[r²SCAN] Ag9In2Sn [P2/m], neutral In vacancy, 24-atom cell: electronic DOS in a window of about ±0.4 eV centered on the Fermi energy = 0.292 states/eV per atom
[GGA-PBE] GeSn3Si2N8 [Pm]: formation energy per atom = -0.1 eV atom⁻¹
[PW91] Al3Ru2Co [P-3m1] (remark: doubtful): electronic DOS in a window of about ±0.4 eV centered on the Fermi energy = 0.610 states/eV per atom
[LDA] Mg3Sn, (0001) film, about 10 Å thick, with Cd for the outermost Mg: vacuum work function = 4.2 eV
[GGA-PBEsol] L21 FeRu2Si, (110) surface plane, thickness t = 8.3 Å: net magnetization = 0.8 Bohr magnetons per atom
[GGA-PBEsol] PtCoSi4 [R-3m], (11-20) surface plane, thickness t = 7.7 Å: electronic DOS in a window of about ±0.2 eV centered on the Fermi energy = 0.434 states/eV per atom
[HSE] beta-trisilicon tetranitride, (0001) surface plane, thickness t = 4.4 Å: calculated minimum direct band gap = 2.579 eV [experiment: bulk Si3N4 (Fd-3m): band gap = 5.05 eV]
[GGA-PBEsol] NiPd2RuGe2 [P4/nmm], (100) surface plane, thickness t = 5.5 Å: calculated VBM–CBM gap = 0.0 eV
[LDA] Ta2NbIr [Fm-3m], (110) surface, 6.8 Å film: electronic DOS in a window of about ±0.2 eV centered on the Fermi energy = 0.985 states/eV per atom
[r2SCAN+rVV10] Te5Se [C2], (100) surface plane, thickness t = 17.6 Å: ionisation energy = 5.3 eV
[GGA-PBE] InTiO3 [R3c] (remark: doubtful: the cell and its end members may not have kept one structure): Ti2O3–In2O3 mixing energy (R-3c endmembers as reference) = 80.90 meV per atom
[r²SCAN] Ni2CoSi6 [C2/m], neutral Co vacancy defect (Vac(Co)), 36-site supercell, all Δμ = 0 relative to the elemental phases: ΔE_f = 3.4 eV
[GGA-PBE] GaInPAs [P3m1]: formation energy per atom = -0.3 eV atom⁻¹
[PET-OMat-S (machine-learned potential)] SnCs2Br2I4 [I4/mmm], (101) surface plane, thickness t = 20.5 Å: γ_surf = 0.0 J m⁻²
[GGA-PBE] Al3Cu2Ni2 [C2/m]: formation energy per atom = -0.3 eV atom⁻¹
[optB88-vdW] PdCoFe2 [Cmcm], (001) surface plane, thickness t = 8.1 Å: electronic DOS in a window of about ±0.2 eV centered on the Fermi energy = 0.880 states/eV per atom, spin polarisation of the electronic states near the Fermi level = -64.41 %, maximum local spin moment = 3.040 Bohr magnetons